DFT results

1. Y3HfFe8 (R3m): r2SCAN DOS at the Fermi level 0.62 per eV per atom
2. Ti6Co16Si7 (Fm-3m): r2SCAN plasma frequency 1.79 eV, √⟨v_F²⟩ 1.69 ×10⁵ m/s, ρλ 27.7 ×10⁻¹⁶ Ω m²
3. Zr4CoAl (I422): r2SCAN plasma frequency 2.47 eV, √⟨v_F²⟩ 2.30 ×10⁵ m/s, ρλ 20.6 ×10⁻¹⁶ Ω m², ħω_p,min 2.04 eV, Drude plasma energy (maximum over directions) 3.15 eV, resistivity scaling figure of merit ρλ for the best axis 13.3 ×10⁻¹⁶ Ω m²
4. Sm2Co17H3 (R-3m): r2SCAN (remark: 4f moments left out) relative change in magnetic moment per unit volumetric strain, (dM/M)/(dV/V) 0.75, B 174 GPa
5. MoFeNi (C2/m): r2SCAN rigidity modulus 67.3 GPa, elastic modulus (E) 183 GPa, Poisson ratio 0.36, density ρ 9.32 g cm⁻³, B 218 GPa, Ranganathan–Ostoja-Starzewski anisotropy index 2.6
6. La4AgAl (P21/m): r2SCAN average QTAIM atomic volume of La 28.6 Å3, average QTAIM atomic volume of Ag 36.0 Å3, average QTAIM atomic volume of Al 33.9 Å3
7. CuCoPtS4 (Imma): r2SCAN Co NQCC (absolute value) 34.3 MHz, highest Co NQR frequency 7.27 MHz
8. Y2PdSn4 (Amm2): r2SCAN V/N 25 A^3/atom
9. TlCdGaF6 (Imma): r2SCAN shifted to the HSE06 gap index of refraction along a at a wavelength of 589 nm 1.64, RI at 589 nm (along b) 1.63, refractive index nc at 589 nm 1.64
10. C7H9ClN4O (P-1): HSE06 calculated electronic band gap 4.2 eV
11. C13H11ClO3 (P21): r2SCAN+rVV10 rigidity modulus 5.8 GPa, elastic modulus (E) 15.0 GPa, Poisson ratio 0.30, density ρ 1.55 g cm⁻³, B 12.2 GPa, Ranganathan–Ostoja-Starzewski anisotropy index 2.6
12. KHSiO3 (Cmce): r2SCAN shifted to the HSE06 gap refractive index extrapolated to infinite wavelength 1.53, electronic dielectric constant 2.34, refractive index at 589 nm 1.54, optical birefringence (λ → ∞) 0.053, Δn at 589 nm 0.054, Vd 79; vs measured: KHSiO3 (phase not stated): refractive index 1.5 (at 589 nm, middle principal value), size of the birefringence 0.03 (at 589 nm)
13. Pu2SeS2 (Immm): HSE06 calculated minimum direct band gap 1.98 eV
14. C11H11NO5Zn (P-1): r2SCAN+rVV10 intralayer electron effective mass 20 mₑ, DOS effective mass md* of the conduction band 12 mₑ, electron effective density of states (Nc) at 300 K 1e+21 per cm³, gap to the next-higher conduction band 0.40 eV, mh* 12 mₑ, in-plane hole effective mass 8.2 mₑ
15. (NH4)2Mg3(SO4)3(OH)2·2H2O (Cmc21): HSE06 calculated electronic band gap 7.2 eV
16. Ni2Pt2Cu (Immm): r2SCAN PDOS(EF) of nickel 3d orbitals per eV per atom of Ni 0.90, PDOS(EF) of platinum 5d orbitals per eV per atom of Pt 0.62, PDOS(EF) of copper 3d orbitals per eV per atom of Cu 0.25
17. Zr2CoSi (P21/m): r2SCAN average QTAIM charge of Zr 1.44 e, average QTAIM charge of Co -1.47 e, average QTAIM charge of Si -1.41 e
18. YbB4 (P4/mbm): r2SCAN magnitude of the spin contribution to the ytterbium magnetic moment in the presence of SOC 0.15 μ_B
19. C10H18MgN12O6 (P-1): r2SCAN+rVV10 V/N 9 A^3/atom; vs measured: volume 9.93 Å³/atom (100 K, diffraction)
20. Ba8Sr2Zn (Immm): r2SCAN compression modulus 10 GPa
21. Rb2TcI5Br (I4mm): r2SCAN+rVV10 electric field gradient Vzz at Rb 0.32 ×10²¹ V/m², η of the EFG at Rb 0.45, Rb NQCC (absolute value) 1.03 MHz, highest Rb NQR frequency 0.532 MHz, electric field gradient Vzz at Tc -1.44 ×10²¹ V/m², η of the EFG at Tc 0.13
22. Fe3Ni4Ga (I4/mmm): r2SCAN heat of formation -0.2 eV/atom
23. K2Na2IO6 (C2/m): r2SCAN onset of opposite-spin states below the top of the valence band 0.11 eV, CBM offset between the two spin channels 3.23 eV
24. Gd2Co3Zn14 (R-3m): r2SCAN magnetic moment 0.0 μ_B/atom
25. BaCuPuTe4 (P21/m): r2SCAN+rVV10 magnitude of the spin contribution to the plutonium magnetic moment in the presence of SOC 4.66 μ_B
26. C6H3FeN2O5 (C2/c): r2SCAN+rVV10 number of electrons in occupied 2p states per N atom 3.5, band center ε_2p − E_VBM of occupied N states -6.20 eV, number of electrons in occupied 1s states per H atom 0.6, band center ε_1s − E_VBM of occupied H states -6.45 eV
27. TiCoAl2 (P4/mmm): r2SCAN rigidity modulus 91.4 GPa, elastic modulus (E) 221 GPa, Poisson ratio 0.21, density ρ 4.84 g cm⁻³, B 127 GPa, Ranganathan–Ostoja-Starzewski anisotropy index 0.81
28. Fr3Ag2F9 (P-3m1): HSE06 calculated electronic band gap 2.9 eV
29. In12Ga6Bi (P-1): r2SCAN average QTAIM atomic volume of In 26.2 Å3, average QTAIM atomic volume of Ga 21.8 Å3, average QTAIM atomic volume of Bi 34.2 Å3
30. YMo2Ge2C (P4/mmm): r2SCAN real part ε1 of the complex permittivity for 633 nm light 3.3, imaginary part of the dielectric function at 633 nm 24
31. gratonite Pb9As4S15: r2SCAN+rVV10 number of electrons in occupied 6s states per Pb atom 1.9, band center ε_6s − E_VBM of occupied Pb states -6.84 eV, number of electrons in occupied 6p states per Pb atom 1.5, number of electrons in occupied 4s states per As atom 1.8, band center ε_4s − E_VBM of occupied As states -10.49 eV, number of electrons in occupied 4p states per As atom 2.8
32. BaCa2Bi2 (P-3m1): r2SCAN+rVV10 E(VB) − E(VB−1) 0.14 eV